Compound, Symmetry, System, Functional, Volume per atom [Å^3/atom], observed
Pt4AgCu5, "Pmmm, No. 47", -, PBEsol, 13.4, -
Sr4Ir2Pt2C3N, "Fmmm, No. 69", -, PBEsol, 19.0, -
Ba3HfZrTiO9, "P3m1, No. 156", (0001) plane strained biaxially by -1%, optB88-vdW, 14.1, -
Pd2InSn, "P4/mmm, No. 123", -, LAK, 19.4, -
Ti2MoAl, "P4/mmm, No. 123", -, WC, 15.8, -
MoZn2, "R-3m, No. 166", -, PBEsol, 14.4, -
V6ZnAu, "Pm-3, No. 200", -, r2SCAN, 13.8, -
Cu3AsSe4, "P-43m, No. 215", -, r2SCAN, 21.4, -
Ba3SrN4Cl2, P1, -, PET-OMat-S (machine-learned potential), 23.5, -
Cs2NaTaSe4, "I-42m, No. 121", -, r2SCAN, 35.6, -
LaPrSc2Pt4Zn2, "C222, No. 21", -, PET-OMat-S (machine-learned potential), 21.0, -
InGaAlSb3, "Cc, No. 9", -, r2SCAN, 31.0, -
K2CuIrH6, "P-3m1, No. 164", (0001) plane strained biaxially by -0.5%, r2SCAN, 13.7, -
Ba2SrAu3O6, "C2/m, No. 12", -, PBEsol, 21.5, -
B19 TiAu, "Pmma, No. 51", (001) plane strained biaxially by +0.5%, HSE06, 17.0, unstrained TiAu (Pm-3m): volume 17.23 Å³/atom (diffraction)
Mo3Rh, Pm-3n, -, PBEsol, 15.0, -
H4GeNCl3, "R3, No. 146", at 0.5 gigapascals, LDA, 15.3, -
AgNCO, "P2_1/m, No. 11", (001) plane strained biaxially by +2%, r2SCAN+D3(BJ), 14.5, unstrained AgNCO (P21/m): volume 14.89 Å³/atom (diffraction)
BeCd3O4, "I-42m, No. 121", -, LDA, 12.6, -
V2MoCu, "Fm-3m, No. 225", -, r2SCAN+SOC, 13.5, -
InGa2Zn, P4/mmm, -, PBEsol, 19.4, -
SrNbIr2Al, "I-4m2, No. 119", -, r2SCAN, 20.1, -
BaCu2TiO3Se, P1, -, PBEsol, 16.6, -
Sc2TeSe3, P1, -, r2SCAN, 26.2, -